Computed values

Calculations on the (1 0 0) surface of tetragonal SnNiAg₂ (space group P4/nmm) (6.3 Å film) with DFT (r2SCAN) yield a theoretical electronic band gap of 0.00 eV. With DFT (r2SCAN), we obtain for orthorhombic SnZrPbBaO₆ (space group Pmm2) a theoretical electronic band gap of 3.86 eV. With DFT (LDA), we obtain for orthorhombic W₂S₃Se (space group Pmn2₁) a theoretical electronic band gap of 0.80 eV. Calculations on the (112̄0) surface of rhombohedral BiTlSeTe (space group R3m) (8.7 Å film) with PBE+D3(BJ) yield a theoretical electronic band gap of 0.80 eV. Calculations on tetragonal HfSi₂N₄ (space group I4̄2d) with HSE06@PBE yield a theoretical electronic band gap of 4.52 eV. With DFT (r2SCAN), we obtain for monoclinic Be₃MgO₄ (space group Cm) a theoretical electronic band gap of 6.26 eV. Measurements on ZnTe (P63mc) find a band gap of 2.3 eV (nanostructure, micro-photoluminescence of single nanowires at room temperature). Calculations on wurtzite zinc telluride with HSE06@PBE yield a theoretical electronic band gap of 2.25 eV. Calculations on tetragonal Sc₂O₂Se (space group I4/mmm) with PBEsol0 yield a theoretical electronic band gap of 2.61 eV. With DFT-PBE, we obtain for Cu3FeSb2 (space group P4mm) a theoretical electronic band gap of 0.00 eV. Calculations on orthorhombic VMgNaO₄ (space group Cmcm) with DFT-PBE yield a theoretical electronic band gap of 3.51 eV. With DFT-PBEsol, we obtain for the (112̄0) surface of trigonal TiZrHfN₃ (space group P3m1) (7.8 Å film) a theoretical electronic band gap of 0.00 eV. With DFT (r2SCAN), we obtain for trigonal potassium aluminum molybdate (KAlMo₂O₈) (space group P3̄m1) a theoretical electronic band gap of 4.36 eV. Measurements on AlAs (F-43m) find a band gap of 2.15 eV (zinc blende, 300 K, indirect). With GW (G0W0@PBE), we obtain for zinc-blende aluminum arsenide a theoretical electronic band gap of 1.94 eV. Calculations on orthorhombic Al₂GaAs₃ (space group Imm2) with GW (G0W0@PBEsol) yield a theoretical electronic band gap of 1.96 eV. In experiments on bulk SiC (3C, F-43m), the band gap is 2.2 eV (298 K). Calculations on the (110) surface of 3C-SiC (space group F-43m) (6.2 Å film, hydrogen-capped) with HSE06@PBE yield a theoretical electronic band gap of 3.45 eV. As measured, Ga2O3 (C2/m) has a band gap of 4.9 eV (direct). With hybrid DFT (HSE06), we obtain for Ga2O3 (space group R3m) a theoretical electronic band gap of 3.71 eV. With hybrid DFT (HSE06), we obtain for a sheet of Bi2Te3 a theoretical electronic band gap of 1.40 eV. With DFT-PBE, we obtain for orthorhombic SnZrPb₂O₆ (space group Pmm2) a theoretical electronic band gap of 2.35 eV. In the lab, Ru (hexagonal, P63/mmc) shows a band gap of 0 eV (a metal, no gap). With LAK, we obtain for Ru (space group Cmcm) a theoretical electronic band gap of 0.00 eV. In the lab, LiCl (Fm-3m) shows a band gap of 9.4 eV. Calculations on B1 lithium chloride with GW (G0W0@PBE) yield a theoretical electronic band gap of 9.04 eV. With HSE06@PBE, we obtain for the (112̄0) surface of rhombohedral LuCsS₂ (space group R3̄m) (7.9 Å film) a theoretical electronic band gap of 3.44 eV. With PBE+U, we obtain for tetragonal Cu₂BaO₂ (space group I4₁/amd) a theoretical electronic band gap of 1.76 eV. Experimentally, ZnSe (F-43m) has a band gap of 2.7 eV (p-type). Calculations on the (1 1 0) surface of zinc-blende ZnSe (space group F4̄3m) (10.0 Å film) with PBE0@PBE yield a theoretical electronic band gap of 3.53 eV. Experimentally, YTaO4 (phase not stated) has an optical gap of 5.1 eV (undoped, absorption and luminescence spectra). Calculations on YTaO4 (space group P21) with DFT (LDA) yield a theoretical electronic band gap of 3.04 eV. When NbPS (Immm) is measured, the band gap is 0 eV (a metal, no gap). Calculations on monoclinic NbPS (space group C2/m) with DFT-PBE yield a theoretical electronic band gap of 0.00 eV. With DFT-PBE, we obtain for tetragonal MnWAs (space group P4/nmm) a theoretical electronic band gap of 0.00 eV. With WC, we obtain for the (100) surface of IrPtSi2 (space group Pmn21) (5.3 Å film) a theoretical electronic band gap of 0.00 eV. Calculations on the (11-20) surface of CdSnPAs (space group R3m) (8.5 Å film) with DFT-PBEsol yield a theoretical electronic band gap of 0.38 eV. Calculations on a slab cut parallel to the (110) plane of NiMoSi (about 10 Å thick (on the ordered crystal's own axes), with V for the outermost Mo) with DFT-PBE yield a theoretical electronic band gap of 0.00 eV. Calculations on the (100) surface of Ga3PAs2 (space group Imm2) (6.0 Å film) with revPBE yield a theoretical electronic band gap of 0.45 eV. With GW (G0W0@PBE), we obtain for trigonal Au₃LiRb₂ (space group P3̄m1) a theoretical electronic band gap of 0.70 eV. With DFT-PBE, we obtain for a slab cut parallel to the (001) plane of strontium telluride (SrTe) (about 13 Å thick) a theoretical electronic band gap of 1.92 eV.